Ni2SiO4 spinel: theory against experiment

C44
- calculated, r2SCAN+D3: 104 GPa
- calculated, optB88-vdW: 86.5 GPa
- calculated, vdW-DF-cx: 84.4 GPa
- calculated, PBE0: 109 GPa
- calculated, r2SCANh: 111 GPa
- calculated, DFT-PBEsol: 83.74 GPa
- calculated, BEEF-vdW: 84.4 GPa
- calculated, MS2: 96.8 GPa
- calculated, DFT-r2SCAN: 104 GPa
- calculated, rigid-ion Morse (force field): 119 GPa
- calculated, rVV10: 84.2 GPa
- calculated, DFT-PBE: 84.3 GPa
- calculated, DFT-HSE06: 109 GPa
- calculated, DFT (LDA): 87.2 GPa
- lab: 106 GPa (single crystal, 293 K, Brillouin spectroscopy)

Thermal expansion at 300 K
- calculated, r2SCAN+U, quasi-harmonic to first order: 5.8 10⁻⁶/K
- calculated, r2SCAN+U: 5.8 10⁻⁶/K
- lab: 9.7 10⁻⁶/K (single crystal, 296 to 973 K, single-crystal X-ray diffraction)

C11
- calculated, AM05: 347 GPa
- calculated, rVV10: 325 GPa
- calculated, RPBE: 290 GPa
- calculated, BLYP: 294 GPa
- calculated, r2SCANh: 386 GPa
- calculated, revPBE: 298 GPa
- calculated, DFT-HSE06: 369 GPa
- calculated, r2SCAN0: 400 GPa
- calculated, MACE-MPA-0 (machine-learned potential): 396.8 GPa
- calculated, DFT-r2SCAN: 378.4 GPa
- calculated, PBE0: 372 GPa
- calculated, DFT-PBEsol: 356 GPa
- calculated, DFT (LDA): 389 GPa
- calculated, DFT-PBE: 320 GPa
- lab: 366 GPa (spinel, single crystal, 298 K)